DFT results

1. BaSrO2 [P-6m2], uniaxial strain ∥ [11-20]: -2%: PBEsol unit-cell parameter c 6.379 Å, crystallographic density Dx 5.908 g/cm3, mean nearest-neighbour distance 2.593 Å, minimum first-shell coordination distance d_min of O 2.570 Å, maximum first-shell O–neighbour separation r_max 2.692 Å, mean transverse normal strain 0.567 %
2. BaGe3O4 [P-62c], (10-10)-plane biaxial strain: +0.8%: r²SCAN unit-cell parameter c 5.749 Å, crystallographic density Dx 5.086 g/cm3, mean nearest-neighbour distance 2.019 Å, minimum first-shell coordination distance d_min of Ba 2.749 Å, maximum first-shell Ba–neighbour separation r_max 2.875 Å, εzz (z normal to the (10-10) plane) -0.865 %
3. delafossite LaCuO2, (11-20)-plane biaxial strain: -1.5%: HSE06 unit-cell parameter c 16.78 Å, crystallographic density Dx 5.476 g/cm3, mean nearest-neighbour distance 1.948 Å, minimum first-shell coordination distance d_min of Cu 1.793 Å, maximum first-shell Cu–neighbour separation r_max 1.793 Å, εzz (z normal to the (11-20) plane) 1.327 %; vs measured: unstrained LaCuO2 (R-3m): a = 3.83, c = 17.1 Å (diffraction)
4. La5InSe4 [I4/m], uniaxial strain ∥ [110]: +2%: r²SCAN unit-cell parameter c 6.186 Å, crystallographic density Dx 6.182 g/cm3, mean nearest-neighbour distance 3.087 Å, minimum first-shell coordination distance d_min of La 3.077 Å, maximum first-shell La–neighbour separation r_max 3.187 Å, mean transverse normal strain -0.537 %
5. Co2AlSn2 [P-3m1], -1% biaxial strain in the (10-10) plane: r²SCAN unit-cell parameter c 5.175 Å, crystallographic density Dx 8.121 g/cm3, mean nearest-neighbour distance 2.519 Å, minimum first-shell coordination distance d_min of Sn 2.519 Å, maximum first-shell Sn–neighbour separation r_max 3.003 Å, εzz (z normal to the (10-10) plane) 0.845 %
6. Sc4Zr2Al2SiC [I4/mmm], uniaxial strain ∥ [100]: -2.4%: r²SCAN unit-cell parameter c 9.547 Å, crystallographic density Dx 3.649 g/cm3, mean nearest-neighbour distance 2.445 Å, minimum first-shell coordination distance d_min of Sc 2.197 Å, maximum first-shell Sc–neighbour separation r_max 2.468 Å, mean transverse normal strain 0.660 %
7. Hf2Mn3Fe [R-3m], +1.5% biaxial strain in the (10-10) plane: PBEsol unit-cell parameter c 12.31 Å, crystallographic density Dx 11.56 g/cm3, mean nearest-neighbour distance 2.541 Å, minimum first-shell coordination distance d_min of Hf 2.789 Å, maximum first-shell Hf–neighbour separation r_max 3.036 Å, εzz (z normal to the (10-10) plane) -1.589 %
8. Sc4CoCu2Ga [R-3m], (10-10)-plane biaxial strain: +1.2%: r²SCAN unit-cell parameter c 22.63 Å, crystallographic density Dx 5.294 g/cm3, mean nearest-neighbour distance 2.728 Å, minimum first-shell coordination distance d_min of Ga 2.844 Å, maximum first-shell Ga–neighbour separation r_max 3.240 Å, εzz (z normal to the (10-10) plane) -1.000 %
9. CsKTeSe [P3m1]: HSE06 (remark: doubtful: two programs disagree under PBEsol) unit-cell parameter c 6.701 Å
10. Ti5Mo4 [P-3m1], (10-10)-plane biaxial strain: +1.2%: r²SCAN unit-cell parameter c 8.041 Å, crystallographic density Dx 7.086 g/cm3, mean nearest-neighbour distance 2.548 Å, minimum first-shell coordination distance d_min of Ti 2.538 Å, maximum first-shell Ti–neighbour separation r_max 3.271 Å, εzz (z normal to the (10-10) plane) -1.465 %
11. tetradymite-type Bi2Te2Se [R-3m], uniaxial strain ∥ [11-20]: +3%: HSE06+D3 unit-cell parameter c 30.25 Å, crystallographic density Dx 7.602 g/cm3, mean nearest-neighbour distance 3.039 Å, minimum first-shell coordination distance d_min of Se 3.083 Å, maximum first-shell Se–neighbour separation r_max 3.106 Å, mean transverse normal strain -1.038 %; vs measured: unstrained Bi2Te2Se (R-3m): a = 4.281, c = 29.922 Å (powder X-ray diffraction); unstrained Bi2Te2Se (kawazulite, R-3m): density = 8.08 g/cm³ (calculated from X-ray cell)
12. Zn3Se2Te [I-4m2], uniaxial strain ∥ [100]: +1%: HSE06 unit-cell parameter c 17.38 Å, crystallographic density Dx 5.314 g/cm3, mean nearest-neighbour distance 2.513 Å, minimum first-shell coordination distance d_min of Se 2.488 Å, maximum first-shell Se–neighbour separation r_max 2.499 Å, mean transverse normal strain -0.308 %
13. MgBe4SSe4 [R3m], (10-10)-plane biaxial strain: +3%: r²SCAN unit-cell parameter c 47.53 Å, crystallographic density Dx 3.557 g/cm3, mean nearest-neighbour distance 2.254 Å, minimum first-shell coordination distance d_min of Mg 2.472 Å, maximum first-shell Mg–neighbour separation r_max 2.649 Å, εzz (z normal to the (10-10) plane) -1.673 %
14. BaPbAl4S8 [P422], (100)-plane biaxial strain: -3%: HSE06 unit-cell parameter c 5.731 Å, crystallographic density Dx 3.570 g/cm3, mean nearest-neighbour distance 2.366 Å, minimum first-shell coordination distance d_min of Al 2.239 Å, maximum first-shell Al–neighbour separation r_max 2.249 Å, εzz (z normal to the (100) plane) 2.410 %
15. NaFe2Sb2 [I4/mmm], uniaxial strain ∥ [100]: +0.8%: PBEsol unit-cell parameter c 17.03 Å, crystallographic density Dx 6.122 g/cm3, mean nearest-neighbour distance 2.697 Å, minimum first-shell coordination distance d_min of Fe 2.455 Å, maximum first-shell Fe–neighbour separation r_max 2.603 Å, mean transverse normal strain -0.358 %
16. LiNa2F6 [P321]: r²SCAN (remark: doubtful: two programs disagree under PBEsol) unit-cell parameter c 3.339 Å
17. SrMg2Ir4Si4 [I-42m], uniaxial strain ∥ [100]: -1%: r²SCAN unit-cell parameter c 8.088 Å, crystallographic density Dx 8.618 g/cm3, mean nearest-neighbour distance 2.460 Å, minimum first-shell coordination distance d_min of Si 2.282 Å, maximum first-shell Si–neighbour separation r_max 2.444 Å, mean transverse normal strain 0.259 %
18. MgCu4P2 [R-3m], uniaxial strain ∥ [11-20]: +1%: r²SCAN unit-cell parameter c 21.00 Å, crystallographic density Dx 5.910 g/cm3, mean nearest-neighbour distance 2.388 Å, minimum first-shell coordination distance d_min of Mg 2.811 Å, maximum first-shell Mg–neighbour separation r_max 3.012 Å, mean transverse normal strain -0.394 %
19. In3Ga4P4As3 [R3m], (0001)-plane biaxial strain: -1.5%: HSE06 (remark: doubtful: the cell may not be fully relaxed) unit-cell parameter c 70.20 Å, minimum first-shell coordination distance d_min of Ga 2.360 Å, maximum first-shell Ga–neighbour separation r_max 2.457 Å, εzz (z normal to the (0001) plane) 0.466 %
20. ZnO [R3m], (10-10)-plane biaxial strain: -3%: HSE06 unit-cell parameter c 30.66 Å, crystallographic density Dx 5.781 g/cm3, mean nearest-neighbour distance 1.967 Å, minimum first-shell coordination distance d_min of Zn 1.966 Å, maximum first-shell Zn–neighbour separation r_max 1.974 Å, εzz (z normal to the (10-10) plane) 3.259 %; vs measured: unstrained ZnO (hexagonal, P63mc): density = 5.66 g/cm³
21. Ca4Se3 [R-3m], (11-20)-plane biaxial strain: +0.5%: r²SCAN unit-cell parameter c 41.02 Å, crystallographic density Dx 3.213 g/cm3, mean nearest-neighbour distance 2.960 Å, minimum first-shell coordination distance d_min of Se 2.958 Å, maximum first-shell Se–neighbour separation r_max 2.978 Å, εzz (z normal to the (11-20) plane) -0.289 %
22. Re3Pt12Cu [P4/mmm]: r²SCAN unit-cell parameter c 15.65 Å, crystallographic density Dx 20.64 g/cm3, mean nearest-neighbour distance 2.736 Å
23. Rh2Ni3 [I4/mmm]: PBEsol (remark: doubtful) unit-cell parameter c 17.32 Å
24. In2Ga3N5 [R3m], uniaxial strain ∥ [11-20]: +0.5%: r²SCAN unit-cell parameter c 41.03 Å, crystallographic density Dx 6.445 g/cm3, mean nearest-neighbour distance 1.995 Å, minimum first-shell coordination distance d_min of In 2.100 Å, maximum first-shell In–neighbour separation r_max 2.176 Å, mean transverse normal strain -0.137 %